Calculated properties

compound & space group & case & functional & remark & highest Γ-point phonon frequency [cm-1] & experiment \\
\hline
galena (PbS) & Fm-3m & +1% biaxial strain in the (001) plane, other dimensions held & LDA & without LO-TO splitting & 54 & unstrained PbS (Fm-3m): highest zone-centre phonon = 65.04 cm⁻¹ (300 K, zone-centre TO phonon) \\
ordered Ga0.5Al0.5N & P3m1, #156 & - & PBE & without LO-TO splitting & 752 & - \\
CaS & F-43m, #216 & - & PBE & without LO-TO splitting & 255 & CaS (Fm-3m): highest zone-centre phonon = 232 cm⁻¹ (infrared spectroscopy) \\
SrTiO3 & P4mm, #99 & biaxial ε_∥ = +0.8%, (001) plane & PBEsol & without LO-TO splitting & 538 & unstrained SrTiO3 (cubic perovskite, Pm-3m): highest zone-centre phonon = 546.1 cm⁻¹ (single crystal, 300 K, FTIR reflectivity) \\
HfSTe & - & atomically thin sheet & PBEsol & without LO-TO splitting & 294 & - \\
CoRhNiAl3 & P3m1 & - & SevenNet-0 (machine-learned potential) & without LO-TO splitting & 279 & - \\
CuAlC2O6 & R-3, #148 & biaxial ε_∥ = -0.75%, (0001) plane & MACE-MPA-0 (machine-learned potential) & without LO-TO splitting & 1363 & - \\
ordered Ta0.5Nb0.5O2 & Cmmm, #65 & - & SevenNet-l3i5 (machine-learned potential) & without LO-TO splitting & 614 & - \\
RuSi & P2_13, #198 & lattice fixed to that of FeSi & r²SCAN & without LO-TO splitting & 577 & - \\
KBiSn2O6 & Amm2, #38 & - & SevenNet-l3i5 (machine-learned potential) & without LO-TO splitting & 709 & - \\
ordered Sn0.25Si0.75 & P-4m2, #115 & biaxial ε_∥ = +2%, (110) plane & SevenNet-0 (machine-learned potential) & without LO-TO splitting & 407 & - \\
HfGeO4 & Cmmm, #65 & biaxial ε_∥ = -1.6%, (010) plane & PBEsol & without LO-TO splitting & 839 & - \\
In3SbAs2 & P3m1 & - & PET-OMAD-S (machine-learned potential) & without LO-TO splitting & 206 & - \\
Pb2FeTaO6 & P4/mmm & - & MACE-MPA-0 (machine-learned potential) & not the ground state; without LO-TO splitting & 671 & - \\
LuNbSi2 & Pmc2_1, #26 & - & PET-OMAD-S (machine-learned potential) & without LO-TO splitting & 417 & - \\
Ga2AlN2Sb & P3m1 & - & PBE & without LO-TO splitting & 633 & - \\
W5Mo2 & Fmmm, #69 & - & EAM (force field) & without LO-TO splitting & 268 & - \\
Ni2GeSi2 & I4/mmm, #139 & - & MACE-MPA-0 (machine-learned potential) & doubtful: it relaxed to a cell whose proportions differ from the given one's by over 8%; without LO-TO splitting & 413 & - \\
Bi2O2Se & I4/mmm & at 4.5 GPa & MACE-MPA-0 (machine-learned potential) & without LO-TO splitting & 437 & - \\
InGaPAs & R3m, #160 & biaxial ε_∥ = +0.5%, (0001) plane & GFN1-xTB (tight binding) & without LO-TO splitting & 319 & - \\
TaAs & I4_1md, #109 & biaxial ε_∥ = +0.5%, (001) plane & PBE & without LO-TO splitting & 250 & unstrained TaAs (non-centrosymmetric body-centred tetragonal, I41md): highest zone-centre phonon = 260.9 cm⁻¹ (single crystal, 300 K, polarized Raman scattering) \\
AlScFe2O6 & R3 & - & PET-OMat-S (machine-learned potential) & without LO-TO splitting & 648 & - \\
Hg5S4Se & Cm & - & Stillinger-Weber (force field) & without LO-TO splitting & 346 & - \\
MgAg2 & Immm, #71 & under uniaxial strain of -1.5% in the [001] direction & EAM (force field) & doubtful: it relaxed to a cell whose proportions differ from the given one's by over 8%; without LO-TO splitting & 270 & - \\